Simulation summary

crystal; space group; system; functional; remark; result; measured
MnO2 (manganese dioxide); P42nm; ε_biax = -2% in the (001) plane; SevenNet-l3i5 (machine-learned potential); -; volume 9 Å³/atom; unstrained MnO2 (P42/mnm): volume 9.25 Å³/atom (diffraction)
Sn5MgO6; P4mm; -; PBE+D3(BJ); -; formation energy -1.5 eV/atom; -
In5BN6; Cm; -; GFN1-xTB (tight binding); -; "shear modulus (Hill average) 40.49 GPa; Young's modulus (Hill average) 106.8 GPa; Poisson's ratio (Hill average) 0.319; longitudinal speed of sound in a polycrystal 4.973 km/s; transverse speed of sound in a polycrystal 2.564 km/s; elastic Debye temperature 346.4 K"; -
KMgBi; P4/nmm; -; DFT-PBEsol; doubtful; hole mass (harmonic mean over directions) 0.144 m_e; -
AsBN2; R3m; -; DFT (LDA); doubtful: it includes the strain energy of another functional's geometry; formation energy -0.3 eV/atom; -
TiO2; P3221; -; DFT (LDA); -; "mean electronic relative permittivity 3.694; long-wavelength refractive index (mean over directions) 1.922; birefringence (extraordinary less ordinary index) 0.038"; "TiO2 (anatase, I41/amd): refractive index 2.6 (at 589 nm, single listed index); TiO2 (rutile, P42/mnm): electronic permittivity 7.37 (weighted mean over directions), size of the birefringence 0.287 (at 589 nm)"
PtPdSi; P-62m; -; LAK; doubtful: it includes the strain energy of another functional's geometry; formation energy -0.7 eV/atom; -
GeSiCSn; Pmm2; -; PET-OMat-S (machine-learned potential); -; volume 19 Å³/atom; -
LuNbO4 (lutetium niobate); P-4m2; -; r2SCAN+D3(BJ)-ATM; -; hole mass (harmonic mean over directions) 1.522 m_e; -
NiPt2RuSi4; Pm; -; DFT (r2SCAN); doubtful: it includes the strain energy of another functional's geometry; formation energy -0.6 eV/atom; -
cubic perovskite MoPbO3; Pm-3m; under 6 GPa; DFT-PBEsol; -; volume 12 Å³/atom; -
LiBiO2; P4mm; +4.5% biaxial strain in the (100) plane; DFT (LDA); -; calculated smallest direct gap 1.486 eV; -